Calculations on SnCd3S4 in Cmmm with SCAN yield a DOS within ~0.2 eV of E_F of 0.114 states/eV per atom.
Calculations on BaSi₂ in P3̄m1 (in the CaSi₂ lattice) with DFT-PBE yield a DOS within ~0.2 eV of E_F of 0.372 states/eV per atom.
Calculations on MnCoS2 in R-3m (-1% uniaxial strain along [0001]) with TPSS yield a DOS within ~0.2 eV of E_F of 0.557 states/eV per atom, an avg. Fermi velocity v_F of 4.263 10⁵ m/s, a spin polarization ratio near the Fermi energy of -3.52 % and a maximum local spin moment of 3.923 μB.
Calculations on Li₃Ga₂ in R3̄m (in the Li₃Al₂ lattice) with DFT-PBEsol yield a DOS within ~0.2 eV of E_F of 0.195 states/eV per atom.
With DFT-r2SCAN, we obtain for V3Nb3Si2 in R32 (on the lattice of Ta3Nb3Si2) a DOS within ~0.2 eV of E_F of 1.417 states/eV per atom.
Calculations on WC-type TaC with DFT-r2SCAN yield a DOS within ~0.2 eV of E_F of 0.784 states/eV per atom and an avg. Fermi velocity v_F of 3.813 10⁵ m/s.
Calculations on WRuIr₂ in Pmm2 (uniaxially strained by -1% along [001]) with DFT-PBEsol yield a DOS within ~0.2 eV of E_F of 0.600 states/eV per atom, an avg. Fermi velocity v_F of 4.964 10⁵ m/s, an energy difference ΔE with respect to the unstrained lattice of 2.736 meV atom⁻¹ and a σ (uniaxial, tension positive) of -5.728 GPa.
With DFT-PBEsol, we obtain for GaAl in Pm-3m a DOS within ~0.2 eV of E_F of 0.402 states/eV per atom, an avg. Fermi velocity v_F of 16.16 10⁵ m/s and an energy relative to the Cm phase of 56.94 meV atom⁻¹.
With DFT-PBEsol, we obtain for RhPd in R3̄m (under biaxial strain of +2.25% in the (0001) plane, other dimensions fixed) a DOS within ~0.2 eV of E_F of 1.771 states/eV per atom, an avg. Fermi velocity v_F of 3.167 10⁵ m/s and an average in-plane stress (tensile positive) of 11.30 GPa.
With RPBE, we obtain for LiAg7 in Fm-3m (-0.8% uniaxial strain along [110]) a DOS within ~0.2 eV of E_F of 0.272 states/eV per atom.
With DFT-PBEsol, we obtain for Ni₃Cu₃Sn₂ in Pmm2 (uniaxially strained by -0.5% along [001]) a DOS within ~0.2 eV of E_F of 0.502 states/eV per atom, an energy difference ΔE with respect to the unstrained lattice of 0.123 meV atom⁻¹ and a σ (uniaxial, tension positive) of -0.585 GPa.
With DFT-PBEsol, we obtain for MnNiSSe in Pmc2₁ (uniaxially strained by -1% along [100]) a DOS within ~0.2 eV of E_F of 0.431 states/eV per atom, a spin polarization ratio near the Fermi energy of 76.85 % and a maximum local spin moment of 3.334 μB.
Calculations on Co₄HfZrSi₄ in Cmmm with PW91 yield a DOS within ~0.2 eV of E_F of 0.497 states/eV per atom.
Calculations on layered perovskite Sr₂RuO₄ in I4/mmm with vdW-DF-C09 yield a DOS within ~0.2 eV of E_F of 0.505 states/eV per atom and a maximum local spin moment of 0.000 μB.
With DFT-PBE, we obtain for LaZn₂ in Imma a DOS within ~0.2 eV of E_F of 0.808 states/eV per atom.
Calculations on Pt3Fe in Pm-3m (on the lattice of Pt3Sn) with PW91 yield a DOS within ~0.2 eV of E_F of 1.101 states/eV per atom, an avg. Fermi velocity v_F of 2.864 10⁵ m/s, a spin polarization ratio near the Fermi energy of -36.39 % and a maximum local spin moment of 3.426 μB. In experiments on unstrained Pt3Fe (Pm-3m), the ordered moment is 3.3 μB (for Fe, neutron diffraction).
Calculations on Al₄NbRu₅ in P4/m (shear strain of +4.5% between the [110] and [001] directions) with r²SCAN+SOC yield a DOS within ~0.2 eV of E_F of 0.512 states/eV per atom.
Calculations on HfZrC2 in P4/mmm with DFT-PBEsol yield a DOS within ~0.2 eV of E_F of 0.141 states/eV per atom.
Calculations on ScZn₅ in P6/mmm with DFT-PBE yield a DOS within ~0.2 eV of E_F of 0.386 states/eV per atom.
Calculations on BaSnO₂S in P4/mmm (at 3 gigapascals) with DFT-PBEsol (remark: doubtful) yield a DOS within ~0.2 eV of E_F of 0.079 states/eV per atom.
Calculations on TiPdSi₂ in P4/mmm with DFT-r2SCAN yield a DOS within ~0.2 eV of E_F of 0.465 states/eV per atom and an avg. Fermi velocity v_F of 4.693 10⁵ m/s.
Calculations on YZrS₂ in R3̄m with DFT-PBEsol yield a DOS within ~0.2 eV of E_F of 0.483 states/eV per atom and an avg. Fermi velocity v_F of 7.192 10⁵ m/s.
Calculations on NbGe₂Sb in R3m with SCAN yield a DOS within ~0.2 eV of E_F of 0.530 states/eV per atom and an avg. Fermi velocity v_F of 3.854 10⁵ m/s.
Calculations on Co3Sn3Si in Cm (+2% biaxial strain in the (001) plane, other dimensions held) with DFT (LDA) yield a DOS within ~0.2 eV of E_F of 0.617 states/eV per atom, an energy difference ΔE with respect to the unstrained lattice of 11.34 meV atom⁻¹ and an average in-plane stress (tensile positive) of 5.331 GPa.